Calculated properties

GGA-PBEsol run on T′-lanthanum cuprate in #139 finished: mean atomic volume = 14 A^3/atom [expt.: La2CuO4 (Cmce): volume = 13.58 Å³/atom (diffraction)]
DFT-LDA run on tetragonal Cu2ZnI4 in #121 finished: heat of formation = -0.6 eV/atom
r2SCAN meta-GGA run on KAgCdSeS in P-1 finished: mean atomic volume = 28 A^3/atom
HSE06+D3(BJ) run on monoclinic Ga4TeSe2S in #8 finished: bulk modulus B = 36 GPa
GGA-PBEsol run on BaPdAlSi2 in I-4m2 finished: bulk modulus B = 88 GPa
GGA-PBEsol run on trigonal MgTiCu2Ga2 in #164 finished: lowest Γ-point phonon frequency excluding acoustic modes (imaginary reported as negative) = 108.2 cm^-1, e-ph resistivity at 300 K (I ∥ ab) = 13.24 μΩ·cm, c-axis electron-phonon resistivity at 300 K = 12.99 μΩ·cm, EPC constant λ = 0.231, electron mean free path λ (300 K) = 10.74 nm
r2SCAN meta-GGA run on cubic MgScAgNi in #216, at the lattice parameters of MgScPdNi finished: net spin moment = 0.0 Bohr magnetons per atom
r2SCAN meta-GGA run on rhombohedral Mg2AlIn3O8 in #166 (remark: without LO-TO splitting) finished: highest-frequency Γ mode without LO–TO splitting = 640 cm^-1
r2SCAN meta-GGA run on monoclinic Zr4V3CrGe4 in #12, under 5 GPa finished: unit-cell parameter a = 5.219 Å, lattice constant b = 14.27 Å, lattice constant c = 5.220 Å, mass density = 7.350 g/cc, average nearest-neighbor distance = 2.615 Å, d_min(Ge–first shell) = 2.569 Å
GGA-PBEsol run on tetragonal Nb4Ni4SiGe3 in #107, ε_[110] = +1.5%, uniaxial finished: mean atomic volume = 14 A^3/atom
r2SCAN+rVV10 run on Mg2GeZnO4 in Pmm2 finished: CBM effective mass = 0.41 mₑ
GFN1-xTB (tight binding) run on orthorhombic GaAl3P3Sb in #25 finished: mean atomic volume = 22 A^3/atom
DFT-LDA run on CdSb2 in I4122, -0.75% biaxial strain in the (110) plane finished: DOS within ~0.2 eV of E_F = 0.115 states/eV per atom, energy difference ΔE with respect to the unstrained lattice = 0.855 meV per atom, average in-plane normal stress (+ tensile, − compressive) = -0.670 GPa
PET-OMAD-S (machine-learned potential) run on monoclinic Mg2CdZnSeS3 in #8 finished: heat of formation = -1.0 eV/atom
rev-vdW-DF2+SOC run on VFePt2 in P4/mmm (remark: doubtful) finished: calculated energy gap = 0.0 eV
r2SCAN meta-GGA run on cubic Hf2MoPt in #225 finished: mean atomic volume = 18 A^3/atom
GGA-PBEsol run on orthorhombic Y2Ru2Zn in #71 finished: DOS within ~0.2 eV of E_F = 0.848 states/eV per atom, shear modulus (VRH average) = 36.00 GPa, Hill-averaged Young's modulus = 97.77 GPa, ν_VRH = 0.358, aggregate compressional wave velocity V_P = 4.607 km/s, v_t (polycrystal) = 2.168 km/s
MVS run on orthorhombic CdGePBi in #24 (remark: doubtful: the gap is so narrow that the bands may be inverted) finished: reciprocal of the direction-averaged inverse hole effective mass = 0.063 mₑ
DFT-LDA run on monoclinic Au2AsPO8 in #5 finished: CBM effective mass = 3.12 mₑ
DD-r2SCANH+SOC run on rhombohedral Zn2Ga2O5 in #160, -3% isotropic strain within the (10-10) plane finished: calculated smallest direct gap = 4.182 eV
GGA-PBEsol run on trigonal KScSe2 in #164 finished: mean atomic volume = 26 A^3/atom
GGA-PBEsol run on orthorhombic Ga4PAsSb2 in #25, ε_[010] = -1.5%, uniaxial finished: lowest Γ-point phonon frequency excluding acoustic modes (imaginary reported as negative) = 52.31 cm^-1
rev-vdW-DF2 run on rhombohedral Ge2Sb2S2Te3 in #160 finished: mean atomic volume = 29 A^3/atom
OFR2 run on orthorhombic TaNbRh2Pt2Zn2 in #21 finished: heat of formation = -0.6 eV/atom
PET-OMat-S (machine-learned potential) run on cubic CdZn3S4 in #215 finished: direction-averaged lattice contribution to the thermal conductivity at 300 K = 14.08 W/m-K, directionally averaged lattice thermal conductivity at 300 K without isotope scattering = 14.87 W/m-K
HSE06+D3 run on monoclinic Hf2ZrSSe5 in #8, +2% isotropic strain within the (001) plane finished: calculated smallest direct gap = 2.076 eV, energy difference ΔE with respect to the unstrained lattice = 8.704 meV per atom, average in-plane normal stress (+ tensile, − compressive) = 2.642 GPa
r2SCAN meta-GGA run on tetragonal Al2Y in #139, at the lattice parameters of Mg2Y finished: in-plane ρλ product = 9.353 10⁻¹⁶ Ω m², ρλ product along [001] = 14.42 10⁻¹⁶ Ω m²
PBEsol+D3(BJ)+SOC run on rhombohedral HfTeCl2 in #160 finished: calculated smallest direct gap = 1.413 eV
PBEsol+SOC run on hexagonal EuAgBi in #186 finished: net spin moment = 2.3 Bohr magnetons per atom
r2SCAN meta-GGA run on tetragonal YScAg in #107 finished: mean atomic volume = 25 A^3/atom
r2SCAN meta-GGA run on TaW3CN3 in Pmm2 finished: calculated energy gap = 0.0 eV
AK13 run on tetragonal ScAl4N5 in #119 finished: calculated smallest direct gap = 3.714 eV [expt.: Al0.8Sc0.2N (alloy, P63mc): band gap = 5.0 eV (film, absorption edge from spectroscopic ellipsometry)]